r²SCAN gives InAsS$_{3}$Se (P1, triclinic) an electron effective mass of 0.84 electron masses.

As measured, C26H10N4S4 (P-1) has a = 7.523, b = 7.887, c = 9.25 Å (single crystal, single-crystal X-ray diffraction, on the paper's own axes). r²SCAN+D3(BJ) predicts that C26H10N4S4 (P-1) has a lattice constant a of 7.481 Å, a lattice constant b of 7.790 Å, a lattice constant c of 9.193 Å, a density of 1.643 g/cm³ and a mean distance to the nearest neighbour of 1.239 Å.

vdW-DF-cx gives the manganese rhodium selenide Mn$_{2}$RhSe$_{4}$ (C2/m, monoclinic) (uud state) a calculated band gap of 0.00 eV.

PET-OMAD-S (machine-learned potential) predicts that ordered SnS$_{0.2}$Se$_{0.6}$Te$_{0.2}$ (I4mm, tetragonal) has a formation energy of -0.39 eV per atom.

HSE predicts that the rubidium silver thallium selenide RbAg$_{2}$TlSe$_{2}$ (P-3m1, trigonal) (ordering with P-3m1 symmetry, 62% of pairs unlike) has a formation energy of -0.55 eV per atom.

PET-MAD-S 1.6 (machine-learned potential) predicts that ordered Sn$_{0.5}$Ge$_{0.5}$Sc$_{2}$S$_{4}$ (R3m, rhombohedral) has a bulk modulus of 62 GPa.

HSE gives the scandium indium sulfide Sc$_{2}$InS (R-3m, rhombohedral) (uniaxial [1-100] strain of -1.5%) a density of states within about 0.2 eV of the Fermi level of 0.397 states/eV per atom, a mean Fermi velocity of 4.619 10⁵ m/s, an energy relative to the unstrained cell of 1.523 meV/atom and a uniaxial stress, positive in tension of -1.533 GPa.

GGA-PBEsol gives the iron cobalt nitride Fe$_{4}$Co$_{4}$N (I4/mmm, tetragonal) ([110], [001] shear strain component = +1.2%) a mean distance to the nearest neighbour of 1.998 Å, a shortest distance from Co to its first shell of neighbours of 1.837 Å and a longest distance from Co to its first shell of neighbours of 3.159 Å.

GGA-PBEsol predicts that RbSbTe2 (R3m) has an elastic Debye temperature of 168.4 K.

HSE gives Sr2OTe (P4/nmm) (at 2 GPa) a lattice constant a of 4.728 Å, a lattice constant c of 9.381 Å, a density of 5.049 g/cm³, a mean distance to the nearest neighbour of 2.631 Å, a shortest distance from Sr to its first shell of neighbours of 2.342 Å and a longest distance from Sr to its first shell of neighbours of 2.490 Å.

SevenNet-l3i5 (machine-learned potential) gives the Mn-Ru-Co compound MnRu$_{2}$Co (I4/mmm, tetragonal) (remark: not the ground state) an elastic constant C44 of 137.8 GPa, a Poisson's ratio (Hill average) of 0.325, a longitudinal speed of sound in a polycrystal of 5.758 km/s, a transverse speed of sound in a polycrystal of 2.933 km/s and an elastic Debye temperature of 421.2 K.

r²SCAN gives 3R-AgAlO$_{2}$ ([11-20] axis strained by +1.5%, remaining dimensions unchanged) an electron effective mass of 0.51 electron masses.

SevenNet-l3i5 (machine-learned potential) gives ordered Rb$_{0.5}$K$_{0.5}$BaSb (P-6m2, hexagonal) a formation energy of -0.78 eV per atom.

When TiAu (Pmma) is measured, a = 4.632, b = 2.949, c = 4.886 Å (polycrystal, 300 K, X-ray diffraction, on the paper's own axes). GGA-PBEsol predicts that B19 TiAu (Pmma, orthorhombic) (5 GPa) has a lattice constant a of 4.559 Å, a lattice constant b of 2.828 Å, a lattice constant c of 4.884 Å, a density of 12.91 g/cm³, a mean distance to the nearest neighbour of 2.767 Å and a shortest distance from Ti to its first shell of neighbours of 2.767 Å.

PET-OMat-S (machine-learned potential) predicts that PtTiGeSi (P4mm, tetragonal) has a formation energy of -0.46 eV per atom.

PET-OMat-S (machine-learned potential) predicts that the scandium bismuth nitride Sc$_{3}$BiN (Pm-3m, cubic) has a formation energy of -1.00 eV per atom.